## H4SnAs2F2 (space group C2/m)
HSE06+D3(BJ) results
mean atomic volume: 15.1 Å^3/atom

## RhO$_2$ (space group R-3m)
HSE06+D3(BJ) results
mean atomic volume: 11.2 Å^3/atom

## cubic TiS2 (space group Fd-3m)
r²SCANh results
mean atomic volume: 19.6 Å^3/atom
lab value: TiS2 (C2/m): volume 39.12 Å³/atom (diffraction)

## In2Ga2AsP3 (space group Pm)
MS2 results
mean atomic volume: 23.4 Å^3/atom

## FeCu$_2$In$_4$ (space group I4/mmm)
r²SCAN+rVV10 results
remark: not the ground state
mean atomic volume: 18.0 Å^3/atom

## TaTiNb4Si4 (space group P4/m), +1% biaxial strain in the (001) plane
r²SCAN results
mean atomic volume: 15.8 Å^3/atom

## ordered HgS$_{0.8}$Se$_{0.2}$ (space group I4/mmm)
r²SCAN results
mean atomic volume: 21.6 Å^3/atom

## Rb$_4$PdPtSe$_4$ (space group C2/m)
r²SCAN results
mean atomic volume: 29.6 Å^3/atom

## GeSiC (space group P3m1), at 9 GPa
HSE12s results
mean atomic volume: 13.0 Å^3/atom

## SrPdSn3 (space group Fmm2)
r²SCAN results
mean atomic volume: 26.3 Å^3/atom
lab value: SrPdSn3 (I4mm): volume 25.77 Å³/atom (diffraction)

## Rb$_2$CdF$_2$I$_2$ (space group I4/mmm)
GGA-PBEsol results
mean atomic volume: 28.0 Å^3/atom

## NiGe (space group P213)
MACE-MPA-0 (machine-learned potential) results
mean atomic volume: 13.0 Å^3/atom
lab value: NiGe (Pnma): volume 13.40 Å³/atom (diffraction)